{"formula": "ZrHfO₄ (zirconium hafnium oxide)", "sg": "C2/m", "xc": "MACE-MPA-0 (machine-learned potential)", "remark": "without LO-TO splitting", "top zone-centre optical mode [1/cm]": 689}
{"formula": "hexagonal trirubidium arsenide", "case": "+2% isotropic strain within the (0001) plane", "xc": "r2SCAN", "remark": "without LO-TO splitting", "top zone-centre optical mode [1/cm]": 105}
{"formula": "cubic rubidium cadmium trichloride", "sg": "Pm-3m", "case": "lattice fixed to that of CsCdCl₃", "xc": "PBE", "remark": "without LO-TO splitting", "top zone-centre optical mode [1/cm]": 205}
{"formula": "HfNbSi2", "sg": "Pmmm", "xc": "PET-OMat-S (machine-learned potential)", "remark": "without LO-TO splitting", "top zone-centre optical mode [1/cm]": 371}
{"formula": "Al1 As1 In2 N2", "sg": "P3m1", "xc": "r2SCAN", "remark": "without LO-TO splitting", "top zone-centre optical mode [1/cm]": 629}
{"formula": "2H-CuAlO2", "sg": "P63/mmc", "case": "-3% uniaxial strain along [0001]", "lab value": "unstrained CuAlO2 (delafossite, R-3m): highest zone-centre phonon = 767 cm⁻¹ (powder, Raman spectroscopy)", "xc": "PBEsol", "remark": "without LO-TO splitting", "top zone-centre optical mode [1/cm]": 858}
{"formula": "O10 P4 Sb1 Ta1", "sg": "Pc", "xc": "MACE-MPA-0 (machine-learned potential)", "remark": "without LO-TO splitting", "top zone-centre optical mode [1/cm]": 934}
{"formula": "trigonal Se", "sg": "P3221", "case": "+6.75% shear strain between [1-100] and [0001]", "lab value": "unstrained Se (P3221): highest zone-centre phonon = 237 cm⁻¹ (Raman-active A1 mode)", "xc": "LDA", "remark": "without LO-TO splitting", "top zone-centre optical mode [1/cm]": 205}
{"formula": "Ga3PAs2", "sg": "I-4m2", "xc": "PBE+D3", "remark": "without LO-TO splitting", "top zone-centre optical mode [1/cm]": 344}
{"formula": "magnesium titanium trioxide", "sg": "P4mm", "lab value": "MgTiO3 (R-3): highest zone-centre phonon = 714 cm⁻¹ (powder, 293 K, Raman spectroscopy)", "xc": "PBEsol", "remark": "without LO-TO splitting", "top zone-centre optical mode [1/cm]": 809}
{"formula": "B11 TiAg", "case": "-1.5% uniaxial strain parallel to [100]", "xc": "PET-MAD-S 1.6 (machine-learned potential)", "remark": "without LO-TO splitting", "top zone-centre optical mode [1/cm]": 303}
{"formula": "Mg₅Zn₂O₇ (magnesium zinc oxide)", "sg": "I4/mmm", "xc": "rigid-ion Morse (force field)", "remark": "without LO-TO splitting", "top zone-centre optical mode [1/cm]": 697}
{"formula": "GaS", "case": "sheet, +1.2% biaxial strain in its plane", "xc": "PET-OMat-S (machine-learned potential)", "remark": "without LO-TO splitting", "top zone-centre optical mode [1/cm]": 337}
{"formula": "O8 Si1 Sn2 Ti1", "sg": "I-4m2", "xc": "PBEsol", "remark": "without LO-TO splitting", "top zone-centre optical mode [1/cm]": 918}
{"formula": "Ge3 Si5", "sg": "Cmm2", "xc": "PBE", "remark": "without LO-TO splitting", "top zone-centre optical mode [1/cm]": 473}
{"formula": "Ti₄CrN₅ (titanium chromium nitride)", "sg": "Immm", "xc": "SevenNet-0 (machine-learned potential)", "remark": "without LO-TO splitting", "top zone-centre optical mode [1/cm]": 513}
{"formula": "wurtzite GaAs", "sg": "P63mc", "case": "+1% biaxial strain in the (10-10) plane", "lab value": "GaAs (P63mc): highest zone-centre phonon = 267 cm⁻¹ (nanostructure, Raman scattering at room temperature)", "xc": "PBEsol", "remark": "without LO-TO splitting", "top zone-centre optical mode [1/cm]": 260}
{"formula": "strontium boride", "sg": "Pm-3m", "xc": "SevenNet-l3i5 (machine-learned potential)", "remark": "without LO-TO splitting", "top zone-centre optical mode [1/cm]": 1156}
{"formula": "As3 Ga4 P1", "sg": "Pmm2", "xc": "PBE", "remark": "without LO-TO splitting", "top zone-centre optical mode [1/cm]": 334}
{"formula": "rutile titanium(IV) oxide", "sg": "P4₂/mnm", "case": "-2% isotropic strain within the (001) plane", "lab value": "unstrained TiO2 (rutile, P42/mnm): highest zone-centre phonon = 826 cm⁻¹ (B2g, highest Raman-active mode)", "xc": "PET-OMat-S (machine-learned potential)", "remark": "without LO-TO splitting", "top zone-centre optical mode [1/cm]": 805}
{"formula": "Fe2CoPt", "sg": "Pmm2", "xc": "EAM (force field)", "remark": "doubtful: it relaxed to a cell whose proportions differ from the given one's by over 8%; without LO-TO splitting", "top zone-centre optical mode [1/cm]": 316}
{"formula": "sodium bismuth tetrafluoride", "sg": "R-3m", "xc": "PET-MAD-S 1.6+D3(BJ) (machine-learned potential)", "remark": "without LO-TO splitting", "top zone-centre optical mode [1/cm]": 435}
{"formula": "tritin tetranitride", "sg": "I-43d", "xc": "PBEsol", "remark": "without LO-TO splitting", "top zone-centre optical mode [1/cm]": 699}
{"formula": "Ge1 Si14 Sn1", "sg": "P-42m", "xc": "PBE", "remark": "without LO-TO splitting", "top zone-centre optical mode [1/cm]": 482}